{"formula": "O3-NaRhO2", "sg": "R-3m", "xc": "PET-OMAD-S (machine-learned potential)", "elastic constant C44 [GPa]": 59.69, "Poisson's ratio (Hill average)": 0.269, "longitudinal speed of sound in a polycrystal [km/s]": 5.928, "transverse speed of sound in a polycrystal [km/s]": 3.330, "elastic Debye temperature [K]": 500.0}
{"formula": "body-centered cubic K", "case": "external pressure of 4 GPa", "expt.": "K (bcc, Im-3m) at ambient pressure: Poisson's ratio = 0.35 (298 K, annealed); K (cubic, Im-3m) at ambient pressure: C44 = 1.88 GPa (single crystal, 295 K)", "xc": "GGA-PBE", "elastic constant C44 [GPa]": 5.58, "Poisson's ratio (Hill average)": 0.418}
{"formula": "B2 RuAl", "expt.": "Poisson's ratio = 0.28 (polycrystal, experimental column of Table 8)", "xc": "RPBE", "elastic constant C44 [GPa]": 123.7, "Poisson's ratio (Hill average)": 0.270, "longitudinal speed of sound in a polycrystal [km/s]": 6.573, "transverse speed of sound in a polycrystal [km/s]": 3.690, "elastic Debye temperature [K]": 509.8}
{"formula": "YScN2", "sg": "P-4m2", "case": "cell parameters taken from YGaN2", "xc": "PET-OMat-S+D3(BJ) (machine-learned potential)", "elastic constant C44 [GPa]": 47.31, "Poisson's ratio (Hill average)": 0.444, "longitudinal speed of sound in a polycrystal [km/s]": 6.492, "transverse speed of sound in a polycrystal [km/s]": 2.058, "elastic Debye temperature [K]": 285.4}
{"formula": "YGaN2", "sg": "P3m1", "xc": "PET-OMat-S (machine-learned potential)", "elastic constant C44 [GPa]": 28.68, "Poisson's ratio (Hill average)": 0.372, "longitudinal speed of sound in a polycrystal [km/s]": 5.691, "transverse speed of sound in a polycrystal [km/s]": 2.567, "elastic Debye temperature [K]": 348.2}
{"formula": "zinc-blende BeS", "sg": "F-43m", "case": "at 3 GPa", "xc": "GGA-PBEsol", "elastic constant C44 [GPa]": 86.75, "Poisson's ratio (Hill average)": 0.240, "longitudinal speed of sound in a polycrystal [km/s]": 8.977, "transverse speed of sound in a polycrystal [km/s]": 5.251, "elastic Debye temperature [K]": 723.8}
{"formula": "InScAl2N4", "sg": "R-3m", "xc": "PET-OMAD-S (machine-learned potential)", "elastic constant C44 [GPa]": 122.1, "Poisson's ratio (Hill average)": 0.231, "longitudinal speed of sound in a polycrystal [km/s]": 8.493, "transverse speed of sound in a polycrystal [km/s]": 5.023, "elastic Debye temperature [K]": 767.5}
{"formula": "Ga2AlP2As", "sg": "P3m1", "xc": "GFN1-xTB (tight binding)", "elastic constant C44 [GPa]": 27.46, "Poisson's ratio (Hill average)": 0.274, "Vickers hardness (empirical estimate) [GPa]": 4.848, "longitudinal speed of sound in a polycrystal [km/s]": 5.237, "transverse speed of sound in a polycrystal [km/s]": 2.923, "elastic Debye temperature [K]": 344.0}
{"formula": "InGaAlP3", "sg": "P3m1", "xc": "GFN1-xTB (tight binding)", "elastic constant C44 [GPa]": 29.28, "Poisson's ratio (Hill average)": 0.297, "Vickers hardness (empirical estimate) [GPa]": 5.011, "longitudinal speed of sound in a polycrystal [km/s]": 5.626, "transverse speed of sound in a polycrystal [km/s]": 3.024, "elastic Debye temperature [K]": 352.3}
{"formula": "BAl2P2As", "sg": "P3m1", "xc": "PET-MAD-S 1.6 (machine-learned potential)", "elastic constant C44 [GPa]": 54.23, "Poisson's ratio (Hill average)": 0.234, "Vickers hardness (empirical estimate) [GPa]": 9.103, "longitudinal speed of sound in a polycrystal [km/s]": 7.551, "transverse speed of sound in a polycrystal [km/s]": 4.448, "elastic Debye temperature [K]": 556.8}
{"formula": "AgCuIn", "sg": "F-43m", "xc": "r²SCAN", "elastic constant C44 [GPa]": 13.14, "Drude plasma energy (mean over directions) [eV]": 8.818, "resistivity times mean free path, ρλ (mean over directions) [10⁻¹⁶ Ω m²]": 7.985, "Poisson's ratio (Hill average)": 0.421, "longitudinal speed of sound in a polycrystal [km/s]": 3.464, "transverse speed of sound in a polycrystal [km/s]": 1.282}
{"formula": "rock-salt TiC", "sg": "Fm-3m", "expt.": "C44 = 177 GPa (single crystal), Poisson's ratio = 0.19 (ceramic, 298 K, hot-pressed, pulse echo overlap), longitudinal speed of sound = 10.03 km/s (298 K), transverse speed of sound = 6.1 km/s (ceramic, 96% dense, pulse-echo ultrasonic)", "xc": "GGA-PBEsol", "elastic constant C44 [GPa]": 175.0, "Drude plasma energy (mean over directions) [eV]": 3.610, "resistivity times mean free path, ρλ (mean over directions) [10⁻¹⁶ Ω m²]": 23.39, "Poisson's ratio (Hill average)": 0.212, "longitudinal speed of sound in a polycrystal [km/s]": 10.20, "transverse speed of sound in a polycrystal [km/s]": 6.164}
{"formula": "GaAlN2", "sg": "I-42d", "xc": "PET-OMAD-S (machine-learned potential)", "elastic constant C44 [GPa]": 150.8, "Poisson's ratio (Hill average)": 0.261, "Vickers hardness (empirical estimate) [GPa]": 16.11, "longitudinal speed of sound in a polycrystal [km/s]": 8.346, "transverse speed of sound in a polycrystal [km/s]": 4.745, "elastic Debye temperature [K]": 707.7}
{"formula": "BaZn", "sg": "R-3m", "xc": "PET-OMAD-S (machine-learned potential)", "elastic constant C44 [GPa]": 14.20, "highest zone-centre vibration of the computed cell [cm⁻¹]": 103.0, "Poisson's ratio (Hill average)": 0.228, "longitudinal speed of sound in a polycrystal [km/s]": 2.884, "transverse speed of sound in a polycrystal [km/s]": 1.711, "elastic Debye temperature [K]": 177.9}
{"formula": "InAlNSb", "sg": "R3m", "xc": "MACE-MPA-0 (machine-learned potential)", "elastic constant C44 [GPa]": 28.43, "Poisson's ratio (Hill average)": 0.352, "longitudinal speed of sound in a polycrystal [km/s]": 4.131, "transverse speed of sound in a polycrystal [km/s]": 1.972, "elastic Debye temperature [K]": 235.5}
{"formula": "InAlPSb", "sg": "P3m1", "xc": "GGA-PBEsol", "elastic constant C44 [GPa]": 22.63, "Poisson's ratio (Hill average)": 0.290, "Vickers hardness (empirical estimate) [GPa]": 4.336, "longitudinal speed of sound in a polycrystal [km/s]": 4.648, "transverse speed of sound in a polycrystal [km/s]": 2.528, "elastic Debye temperature [K]": 279.1}
{"formula": "HfTiN2", "sg": "P-6m2", "xc": "MACE-MPA-0 (machine-learned potential)", "elastic constant C44 [GPa]": 126.3, "Poisson's ratio (Hill average)": 0.246, "longitudinal speed of sound in a polycrystal [km/s]": 6.906, "transverse speed of sound in a polycrystal [km/s]": 4.008, "elastic Debye temperature [K]": 602.5}
{"formula": "InAlN2", "sg": "P3m1", "xc": "PET-OMAD-S (machine-learned potential)", "elastic constant C44 [GPa]": 58.78, "Poisson's ratio (Hill average)": 0.307, "Vickers hardness (empirical estimate) [GPa]": 10.67, "longitudinal speed of sound in a polycrystal [km/s]": 6.816, "transverse speed of sound in a polycrystal [km/s]": 3.598, "elastic Debye temperature [K]": 510.4}
{"formula": "KYS2", "sg": "R-3m", "xc": "PET-OMAD-S (machine-learned potential)", "elastic constant C44 [GPa]": 27.22, "Poisson's ratio (Hill average)": 0.231, "longitudinal speed of sound in a polycrystal [km/s]": 5.092, "transverse speed of sound in a polycrystal [km/s]": 3.012, "elastic Debye temperature [K]": 339.7}
{"formula": "Mo2AsSb", "sg": "P-6m2", "xc": "PET-OMAD-S (machine-learned potential)", "elastic constant C44 [GPa]": 138.7, "Poisson's ratio (Hill average)": 0.281, "longitudinal speed of sound in a polycrystal [km/s]": 5.489, "transverse speed of sound in a polycrystal [km/s]": 3.031, "elastic Debye temperature [K]": 388.7}
{"formula": "InAlP2", "sg": "P3m1", "xc": "PET-OMAD-S (machine-learned potential)", "elastic constant C44 [GPa]": 28.78, "Poisson's ratio (Hill average)": 0.298, "Vickers hardness (empirical estimate) [GPa]": 5.146, "longitudinal speed of sound in a polycrystal [km/s]": 5.654, "transverse speed of sound in a polycrystal [km/s]": 3.033, "elastic Debye temperature [K]": 355.4}
{"formula": "Hf2ZrC2N", "sg": "P-3m1", "xc": "PET-OMAD-S (machine-learned potential)", "elastic constant C44 [GPa]": 183.4, "Poisson's ratio (Hill average)": 0.219, "longitudinal speed of sound in a polycrystal [km/s]": 6.395, "transverse speed of sound in a polycrystal [km/s]": 3.836, "elastic Debye temperature [K]": 549.8}
{"formula": "Ti3CN2", "sg": "P-3m1", "xc": "PET-MAD-S 1.6 (machine-learned potential)", "elastic constant C44 [GPa]": 189.0, "Poisson's ratio (Hill average)": 0.230, "longitudinal speed of sound in a polycrystal [km/s]": 9.546, "transverse speed of sound in a polycrystal [km/s]": 5.654, "elastic Debye temperature [K]": 871.5}
{"formula": "epsilon-TiH2", "xc": "PET-MAD-S 1.6 (machine-learned potential)", "remark": "doubtful: it relaxed to a cell whose proportions differ from the given one's by over 8%", "elastic constant C44 [GPa]": 38.96, "Poisson's ratio (Hill average)": 0.400, "longitudinal speed of sound in a polycrystal [km/s]": 6.253, "transverse speed of sound in a polycrystal [km/s]": 2.550, "elastic Debye temperature [K]": 444.7}